DFT-HSE06 predicts that RbCsAuBi in Ama2 has a min. optical phonon freq. at Γ (imag. as negative) of 24.51 cm⁻¹. When Ba2ZnWO6 (Fm-3m) is measured, the volume is 13.37 Å³/atom (diffraction). BLYP predicts that double perovskite Ba2ZnWO6 has a volume per atom of 14.5 A^3/atom.